1. Si11C [P3m1], B substituting for C, 1 in 4: PBEsol near-Fermi-level density of states (DOS, window half-width ≈ 0.4 eV) 0.088 states/eV per atom
2. CrPS4 [C2/m, No. 12]: HSE06 computed widest gap in the density of states around EF 2.216 eV, computed energy gap between occupied and unoccupied states 2.216 eV, maximum spin magnetic moment on a single atom 3.009 μB [observed: optical gap = 1.4 eV (optical absorption edge), ordered moment = 2.8 μB (for Cr, give or take 0.1, at 3 K, by neutron diffraction, on a powder)]
3. V2Fe3Si [P63/mmc, No. 194]: MACE-MPA-0 (machine-learned potential) elastic stiffness constant C44 52.37 GPa, Poisson's ratio (Voigt–Reuss–Hill average) 0.317, polycrystalline longitudinal elastic wave velocity vl 6.566 km s⁻¹, speed of sound (shear waves, polycrystal) 3.401 km s⁻¹, θD from elastic constants 496.6 K
4. Ti3Ir2NiIn2Al [Amm2, No. 38]: r²SCAN-L near-Fermi-level density of states (DOS, window half-width ≈ 0.2 eV) 0.312 states/eV per atom
5. Mg2CdTe3(010) surface [Cc, No. 9], thickness t = 6.8 Å: HISS computed bandgap 3.1 eV
6. Hf3S4Se2 [P31m]: r²SCAN+D3(BJ)+SOC electron effective mass 0.57 m_0
7. ScRuPtSn [I-4m2], (100) surface, 4.3 Å film: HISS (remark: doubtful: it includes the strain energy of another functional's geometry) γ_surf 1.7 J m⁻²
8. TiNi12Sb3 [P4/mmm, No. 123]: SevenNet-l3i5 (machine-learned potential) ΔEf -0.3 eV/atom